Within PBEsol, Mg3Sn3S4Se2 (P3m1) is found to have a calculated band gap E_g of 0.00 eV. Within LDA, NbRuIrCo (Pmmm) is found to have a formation energy of -0.36 eV atom⁻¹. Within HSE06, TaNi (P4/nmm) is found to have a single-crystal elastic constant C13 of 172.9 GPa, a single-crystal elastic constant C33 of 352.1 GPa, a single-crystal elastic constant C44 of 114.3 GPa, a Voigt-Reuss-Hill Poisson ratio ν_VRH of 0.313, a polycrystalline longitudinal elastic wave velocity v_l of 5.072 km s⁻¹ and a transverse wave speed c_T in a polycrystalline solid of 2.645 km s⁻¹. SnPb3STe3 (Pmm2) was studied in N12 (remark: doubtful: the gap is so narrow that the bands may be inverted), where its average electron effective mass equals 0.65 m0. Within PBEsol, La2PtPdP2 (P-6m2) is found to have a formation energy of -1.38 eV atom⁻¹. moganite (silicon(IV) oxide) (C2/c) (+0.5% (010) biaxial strain) was studied in non-SCC DFTB (tight binding), where its volume per atom equals 12.7 Å³ per atom. Experiment gives unstrained SiO2 (C2/c) a volume of 12.67 Å³/atom (298 K, diffraction). KLi2F3 (Immm) (+0.8% biaxial strain in the (010) plane) was studied in PBEsol, where its E(ε) − E(0) equals 0.368 meV atom⁻¹ and its avg. in-plane stress (+ = tension) equals 0.630 GPa. C2GeSi7 (R3m) was studied in HSE06, where its calculated band gap E_g equals 0.00 eV. MgB2C2 (Pnnm) was studied in PBEsol (remark: without LO-TO splitting), where its highest optical phonon frequency at Γ equals 1155 cm⁻¹. Sc2Zn (I4/mmm) was studied in PET-OMAD-S (machine-learned potential), where its single-crystal elastic constant C44 equals 56.80 GPa, its Voigt-Reuss-Hill Poisson ratio ν_VRH equals 0.267, its polycrystalline longitudinal elastic wave velocity v_l equals 5.113 km s⁻¹, its transverse wave speed c_T in a polycrystalline solid equals 2.882 km s⁻¹ and its θ_D from the mean sound velocity equals 351.1 K. Cd4Hg2STe5 (P3m1) (+1% biaxial strain in the (0001) plane) was studied in HSE06, where its calculated band gap E_g equals 0.44 eV. Ba2LaTaO6 (R-3) (+2.4% uniaxial strain along [1-100], other dimensions held) was studied in HSE06, where its calculated band gap E_g equals 5.03 eV. Ga2Se3 (gallium sesquiselenide) (Imm2) (lattice fixed to that of Ga2S3) was studied in LDA, where its calculated minimum direct band gap equals 0.593 eV. Experimentally, unstrained Ga2Se3 (α, sphalerite, F-43m) has a smallest direct gap of 2.1 eV. Within LDA, GaAl3N4 (P3m1) is found to have a calculated band gap E_g of 3.42 eV. In the lab, GaAl3N4 (alloy, P63mc) shows a band gap of 5.2 eV (film, doped, 295 K, photoluminescence). Within GFN1-xTB (tight binding), In2AlP2As (P3m1) is found to have a bulk elastic modulus of 64 GPa. Within PBEsol, SrO4 (strontium superoxide) (C2/c) is found to have a bulk elastic modulus of 65 GPa. Ga2TeS (P6_3mc) ((0001) plane strained biaxially by +2.4%, remaining dimensions unchanged) was studied in r²SCAN+D3(BJ) (remark: without LO-TO splitting), where its highest optical phonon frequency at Γ equals 298 cm⁻¹. Zr2CuGe (P4/mmm) was studied in N12, where its lowest optical-branch frequency at the BZ center (negative for an imaginary mode) equals 71.37 cm⁻¹. CsScSe2 (P-3m1) was studied in SCAN (remark: doubtful: it includes the strain energy of another functional's geometry), where its formation energy equals -1.80 eV atom⁻¹. BeCdO2 (I-42d) (under uniaxial strain of +2% in the [100] direction) was studied in PBEsol on HSE06 bands + SOC, where its isotropically averaged electron mobility μ_e at 300 K equals 113.0 cm²/(V s), its μ_n (∥ stress, 300 K) equals 125.2 cm²/(V s) and its mean transverse electron mobility (⊥ to the loading axis, 300 K) equals 106.8 cm²/(V s). Ca3PbS4 (P4/mmm) was studied in HSE06, where its calculated minimum direct band gap equals 1.761 eV. Within PET-OMat-S (machine-learned potential), Sc3TlIn2Te6 (C2/m) is found to have a volume per atom of 31.5 Å³ per atom. Within MS2, Cs2Pt3Se4 (Fmmm) (remark: doubtful: it includes the strain energy of another functional's geometry) is found to have a formation energy of -0.70 eV atom⁻¹. Within PET-OMat-S (machine-learned potential), Ba3Cd2Sb4 (C2/m) is found to have a formation energy of -0.77 eV atom⁻¹.